Formula; Symmetry; System; Theory; Remark; Result; observed
CaLa2O4; Fd-3m; -; r²SCAN; -; B0 97 GPa; -
Lu4AgLi3Se8; #164; -; LDA; -; volume 21 A^3/atom; -
MgS; #160; -; r2SCAN+rVV10; -; volume 23 A^3/atom; MgS (Fm-3m): volume 17.61 Å³/atom (diffraction)
Ni4Fe3V2; #12; -; GGA-PBEsol; doubtful; formation enthalpy -0.1 eV/atom; -
In4NSb3; #160; under an applied pressure of 6 GPa; r²SCAN; -; volume 27 A^3/atom; -
Mo16AgAu; C2/m; -; PET-MAD-S 1.6 (machine-learned potential); -; "Hill-averaged shear modulus GH 80.85 GPa; Young's modulus (Voigt–Reuss–Hill average) 211.2 GPa; Hill-averaged Poisson ratio 0.306; longitudinal sound velocity vl (polycrystalline) 5.234 km s⁻¹; shear sound speed (polycrystalline) 2.765 km s⁻¹; Debye temperature (elastic) 364.8 K"; -
VPd5Te; P4/mmm; -0.75% uniaxial strain along [001]; r²SCAN; -; net magnetization 0.0 μB/atom; -
AlCuPtSc; #216; -; GGA-PBEsol; -; formation enthalpy -0.8 eV/atom; -
Sr3CaO4; Cmmm; -; r²SCAN; -; calculated Eg 3.7 eV; -
Sn3In3Ag4; #13; same cell size and shape as Ni4In3Sn3; HISS; -; DOS near EF (about ±0.4 eV) 0.236 states/eV per atom; -
RhPd2Fe; #119; -; HISS; -; "DOS near EF (about ±0.2 eV) 0.447 states/eV per atom; spin polarization around the Fermi energy -57.55 %; maximum site-projected spin moment 3.621 Bohr magnetons"; -
Fe5WSi4; P4/mmm; -; PBEsol+DMFT; -; "largest persistent d-electron local moment in the paramagnet 0.133 Bohr magnetons; instantaneous d-shell moment (maximum over sites) 1.639 Bohr magnetons; quasiparticle mass enhancement factor m*/mb 1.228"; -